Calculated properties

TiZrHf2O8 [Cmm2], uniaxial strain ε = -1% along [100] / hybrid DFT (HSE06) / calculated band gap: 4.14 eV
cubic perovskite SnPbO3 / revTPSS / calculated band gap: 1.73 eV [experiment: SnPbO3 (Fd-3m): band gap = 2.8 eV (powder, UV-vis diffuse reflectance)]
3C-GeC, (110) plane strained biaxially by -0.75% / HSE06@PBE / calculated band gap: 2.33 eV
Ge2SiN4 [R3m], (11-20) plane strained biaxially by +1.5% / optB88-vdW / calculated band gap: 1.70 eV
SiGe3 [P-4m2] / DFT (LDA) / calculated band gap: 0.21 eV
ZrHgNSb [P3m1], lattice parameters set to HgTiNSb values / PBEsol+SOC / calculated band gap: 0.00 eV
In3GaP4 [P-43m], on the lattice of In3GaAs4 / DFT (LDA) / calculated band gap: 0.17 eV [experiment: In0.75Ga0.25P (P63mc): band gap = 1.6 eV (nanostructure, 10 K, photoluminescence assigned to band-to-band emission)]
BAlN2 [P3m1] / DFT-PBEsol / calculated band gap: 3.61 eV
Zr4S5Se3, sheet, +0.8% biaxial strain in its plane / DFT-PBEsol / calculated band gap: 0.71 eV
Al2CO [F-43m] / HSEsol / calculated band gap: 0.60 eV
KBa4Sb3O [I4/mcm], -2.25% biaxial strain in the (010) plane / DFT (r2SCAN) / calculated band gap: 1.28 eV
W2V4RuTiO20 [Pm], uniaxial ε_[001] = +2.4%, ε⊥ = 0 / DFT-PBE (remark: doubtful: the gap is so narrow that the bands may be crossed or inverted) / calculated band gap: 0.05 eV
Cd2CaP2 [P-3m1] / DFT-PBE / calculated band gap: 0.95 eV [experiment: band gap = 1.58 eV (powder, photoluminescence)]
Cd2MgS2Se [P3m1], biaxially strained by -2.4% in the (11-20) plane, cell otherwise fixed / PBE+D3 / calculated band gap: 1.19 eV
Cd3S2Se [P-3m1] / HSEsol / calculated band gap: 0.56 eV
MoWS2Se2 [P3m1], (0001) plane strained biaxially by -3% / GW (G₀W₀@PBE) / calculated band gap: 1.23 eV [experiment: MoWS2Se2 (alloy, P63/mmc): optical gap = 1.74 eV (nanostructure, UV-Vis absorbance)]
Nb2MnB2 [P4/mbm], no spin / DFT-PBE / calculated band gap: 0.00 eV
GaScSi2O7 [C2], at a pressure of 15 GPa / B3LYP / calculated band gap: 6.87 eV
PbZnCd3SeTe4 [C222], lattice parameters set to Cd3ZnHgSeTe4 values / rSCAN / calculated band gap: 0.42 eV
ZnPbSe2 [P3m1] / HSE06@PBE / calculated band gap: 1.01 eV
NaAsSe2 [R-3m] / PBE+D3(BJ) / calculated band gap: 0.78 eV [experiment: NaAsSe2 (Pc): band gap = 1.75 eV (powder, optical absorption edge)]
Cs6OCl4 [R-3c], (0001) plane strained biaxially by -2% / HSE06@PBE / calculated band gap: 3.42 eV
chalcopyrite AgGaSe2 [I-42d] / vdW-DF2 / calculated band gap: 0.00 eV [experiment: band gap = 1.83 eV]
geikielite (TiMgO3) [R-3], at a pressure of 6 GPa / PBE+rVV10L / calculated band gap: 3.65 eV [experiment: TiMgO3 (R-3) at ambient pressure: band gap = 3.7 eV (298 K)]